When ordered BaHf$_{0.5}$Zr$_{0.5}$F$_{6}$ [C222] is calculated with M08-SO, the calculated smallest direct gap is 12.36 eV.
We ran GGA-PBEsol on Pd6CuAuIn2 [P-1] and found that its N(E) within ~0.4 eV of E$_{F}$ is 0.430 states/eV per atom.
When Si [Pm$\bar{3}$m] (ε$_{biax}$ = +1.5% in the (001) plane) is calculated with r²SCAN (remark: doubtful: the k-mesh, or the interpolation on it, may be too coarse), the energy relative to the unstrained structure is 6.454 meV/atom and the mean in-plane stress σ$_{∥}$ (positive = tensile) is 3.786 GPa.
We ran GGA-PBEsol on PdBaS$_{3}$ [P6$_{3}$/mmc] (remark: doubtful: the cell is unstable against strain in DFT) and found that its second-order elastic constant C$_{11}$ is 83.37 GPa, its second-order elastic constant C$_{12}$ is 29.80 GPa, its second-order elastic constant C$_{13}$ is 27.48 GPa, its second-order elastic constant C$_{33}$ is 78.17 GPa and its second-order elastic constant C$_{44}$ is -13.75 GPa.
Experiment gives Ga2La (P6/mmm) a volume of 23.71 Å³/atom (diffraction). We ran SG4 on Ga$_{2}$La [P6/mmm] and found that its V/N is 23.0 Å³ per atom.
When RbGaHf2O6 [P4/mmm] (at 7.5 GPa) is calculated with GGA-PBEsol, the V/N is 13.7 Å³ per atom.
When gamma-SeO$_{2}$ (+5.4% [001]/[100] shear strain) is calculated with rev-vdW-DF2, the hole effective mass m$_{h}$* harmonically averaged over directions is 2.728 m0, the energy relative to the unstrained structure is 1.009 meV/atom and the shear component of the stress tensor is 0.431 GPa.
We ran GGA-PBEsol on HfCa$_{3}$GeO$_{7}$ [I4mm] and found that its V/N is 12.6 Å³ per atom.
We ran DFT-LDA on MnRhCoSi [F-43m] and found that its m$_{L}$ (most magnetic element) is 0.034 Bohr magnetons.
When Cd4MnS4Se [I-4] (spins alternating (110) planes) is calculated with GGA-PBEsol, the net magnetic moment μ is 0.00 μ_B/atom.
When Cd$_{2}$OSe [I$\bar{4}$2d] (external pressure of 4 GPa) is calculated with HSE, the calculated smallest direct gap is 0.943 eV.
When Mn$_{2}$VGe [P4/mmm] (ε$_{biax}$ = -2.4% in the (100) plane) is calculated with MACE-MPA-0 (machine-learned potential), the V/N is 11.9 Å³ per atom.
When Ca6Cd2N [Fm-3m] (-0.5% biaxial strain in the (111) plane) is calculated with r²SCAN, the V/N is 28.4 Å³ per atom.
When Cu$_{3}$Pt$_{2}$Co$_{2}$ [C2/m] (ε$_{biax}$ = +1.5% in the (001) plane) is calculated with EAM (force field), the V/N is 12.3 Å³ per atom.
We ran rVV10 on C$_{5}$H$_{5}$NTe$_{3}$ [P$\bar{1}$] (+2.4% biaxial (001) strain at constant perpendicular cell length) (remark: doubtful: the cell isn't fully relaxed) and found that its energy relative to the unstrained structure is 1.409 meV/atom and its mean in-plane stress σ$_{∥}$ (positive = tensile) is 0.357 GPa.
When Ni$_{3}$Te$_{4}$ [R$\bar{3}$m] (external pressure of 10 GPa) is calculated with HSE, the calculated energy gap is 0.00 eV.
When MoPb$_{3}$O$_{6}$ [C2/m] (ε$_{biax}$ = -2% in the (001) plane) is calculated with HSE, the distance from O to its farthest first-shell neighbor is 1.948 angstrom and the (001) out-of-plane strain is 2.347 %.
When In$_{4}$ZnP$_{4}$Se [R3m] (+2.4% biaxial (0001) strain at constant perpendicular cell length) is calculated with r²SCAN, the hole effective mass m$_{h}$* harmonically averaged over directions is 0.184 m0, the energy relative to the unstrained structure is 13.84 meV/atom and the mean in-plane stress σ$_{∥}$ (positive = tensile) is 3.520 GPa.
When GaIn$_{3}$NAs$_{3}$ [R3m] is calculated with HSE, the N(E) within ~0.2 eV of E$_{F}$ is 0.084 states/eV per atom.
When PtNiRu$_{2}$Si$_{2}$ [P4/mmm] is calculated with rMS-RPBEl, the V/N is 12.7 Å³ per atom.
We ran PBEsol+DMFT on AlFe$_{7}$ [I4/mmm] (ε$_{biax}$ = +2.4% in the (001) plane) and found that its maximum long-time d-shell magnetic moment in the paramagnetic phase is 2.194 Bohr magnetons and its maximum instantaneous local moment of a d shell is 2.536 Bohr magnetons.
We ran GGA-PBEsol on GaCu$_{2}$AuHf$_{4}$ [R$\bar{3}$m] and found that its formation energy is -0.27 eV per atom.
When Ag$_{3}$POTe$_{3}$ [Cm] is calculated with GGA-PBEsol, the formation energy is -0.20 eV per atom.
We ran DFT-LDA on CO2 [Pbcn] and found that its hole effective mass m$_{h}$* harmonically averaged over directions is 2.411 m0.
We ran DFT-LDA on ordered Cd$_{0.75}$Zn$_{0.25}$Se$_{0.25}$Te$_{0.75}$ [P3m1] and found that its V/N is 29.7 Å³ per atom.
We ran optPBE-vdW on delta′-NbN [P63/mmc] and found that its N(E) within ~0.2 eV of E$_{F}$ is 0.208 states/eV per atom and its average Fermi velocity is 4.301 10⁵ m/s.
We ran CAM-B3LYP on ZrSrO$_{3}$ [Pnma] and found that its calculated energy gap is 8.56 eV.
When Zn$_{2}$SrK$_{2}$Se$_{3}$S [P1] (P1 configuration, 44% heteroatomic pairs) is calculated with HSE, the V/N is 28.3 Å³ per atom.
When ordered Cd$_{0.25}$Hg$_{0.75}$S [I$\bar{4}$2m] is calculated with SOGGA, the V/N is 25.0 Å³ per atom.
We ran v2-sregTM on Y2ScFe9 [R-3m] and found that its N(E) within ~0.4 eV of E$_{F}$ is 1.004 states/eV per atom, its degree of spin polarisation around E$_{F}$ is -34.82 % and its highest spin moment of any atom is 2.384 Bohr magnetons.
When PbCuH$_{6}$ [R$\bar{3}$m] is calculated with PET-OMat-S (machine-learned potential), the lowest optical-branch frequency at the BZ center (negative for an imaginary mode) is -233.1 cm⁻¹.
We ran WC on PuCo3 [R-3m] (+1.5% biaxial strain in the (0001) plane) (remark: doubtful) and found that its N(E) within ~0.4 eV of E$_{F}$ is 2.030 states/eV per atom, its degree of spin polarisation around E$_{F}$ is 72.47 % and its highest spin moment of any atom is 4.718 Bohr magnetons.